First-principles data

InAlSSe (Pm)
functional: PBE+D3(BJ)
m_h* (harmonic average over directions): 0.360 mₑ

InGaAlAsSb2 (C222)
functional: MACE-MPA-0 (machine-learned potential)
remark: doubtful: the cell and its end members may not have kept one structure
ΔE_mix vs. F222 In2AlAsSb2 and F222 Ga2AlAsSb2: 9.124 meV per atom

LiCuH2(1 1 0) (I-42d), 7.5 Å thin film
functional: PBE+D3(BJ)
calculated E_g^dir: 1.942 eV

ordered Ba0.5Ca0.5F2(11-20) (R-3m), 4.1 Å thin film
functional: PBE0@PBE
EA: 0.59 eV

Bi2O2IBr (Pmn21)
functional: HSE06@PBE
calculated band gap: 2.86 eV
measured: Bi2O2IBr (alloy, P4/nmm): band gap = 1.86 eV (optical absorption edge)

InGaAl2N4 (I-4), (100) surface, 6.8 Å film
functional: r2SCAN+D3(BJ)-ATM
surface energy γ: 3.06 J m⁻²

Ta2AsP (Imm2), (100) surface, 6.7 Å film
functional: DFT (PBE)
calculated band gap: 0.00 eV

MgZnSn2O6 (R3)
functional: DFT (PBEsol)
bulk modulus B: 157 GPa